Computed values

Formula & Symmetry & Case & lab value & Method & V/N [Å3/atom] \\
\hline
rhombohedral Sc3Bi2 & R-3m, #166 & - & - & HSE06 hybrid DFT & 27.0 \\
tetragonal MoPtNi2 & I-4m2, #119 & - & - & GAM & 13.1 \\
tetragonal calcium chloride & - & - & CaCl2 (Pnnm): volume 28.09 Å³/atom (diffraction) & DFT-LDA & 26.8 \\
anticotunnite lithium sulfide & - & - & Li2S (Fm-3m): volume 15.62 Å³/atom (diffraction) & HSE06 hybrid DFT & 14.2 \\
GeSi5C2 & Pmm2 & - & - & r²SCAN+SOC & 14.9 \\
trigonal TlAlPAs & P3m1, #156 & - & - & DFT (PBEsol) & 24.8 \\
Ba2Ag2SeTeF2 & P4mm & - & - & PET-MAD-S 1.6+D3(BJ) (machine-learned potential) & 23.3 \\
CuInSSe & I212121 & - & - & vdW-DF3-opt2 & 22.9 \\
orthorhombic Cu2CdTiS2Se2 & Fmm2, #42 & - & - & SevenNet-l3i5 (machine-learned potential) & 22.4 \\
cubic germanium diarsenide & Pa-3, #205 & - & - & r2SCAN meta-GGA & 20.8 \\
tetragonal Hf4RhAu & P4/mmm, #123 & - & - & r²SCAN+SOC & 19.4 \\
tetragonal MnCo2Al3 & P4/mmm, #123 & - & - & AM05 & 11.6 \\
Sc2Sn2O7 & C2/m & - & - & DFT (PBEsol) & 14.3 \\
tetragonal Rh3Zn2In & P4/mmm, #123 & - & - & DFT (PBEsol) & 14.1 \\
r-boron nitride & R3m, #160 & under uniaxial strain of -2% in the [11-20] direction & unstrained BN (F-43m): volume 5.91 Å³/atom (diffraction) & DFT-LDA & 8.4 \\
rhombohedral VRuCoSi3 & R3m, #160 & at 6 GPa & - & SevenNet-l3i5 (machine-learned potential) & 13.6 \\
triclinic ordered CdS0.2Te0.4Se0.4 & P1, #1 & - & - & Stillinger-Weber (force field) & 29.4 \\
orthorhombic FrAuSe & Cmcm, #63 & - & - & DFT (PBEsol) & 36.9 \\
monoclinic zirconium trisulfide & P2_1/m, #11 & under uniaxial strain of +1.5% in the [010] direction & - & PET-OMat-S+D3(BJ) (machine-learned potential) & 20.3 \\
rhombohedral CdScS2 & R-3m, #166 & - & - & AM05 & 19.5 \\
monoclinic LiHg2TlTe2Se2 & C2, #5 & - & - & MACE-MPA-0 (machine-learned potential) & 32.6 \\
tetragonal LaYSn2 & P4/mmm, #123 & - & - & WC & 27.9 \\
orthorhombic Au2Al & Cmc2_1, #36 & - & - & HISS & 17.0 \\
wakefieldite (yttrium orthovanadate) & - & - & volume 13.28 Å³/atom (diffraction) & HSE06 hybrid DFT & 13.2 \\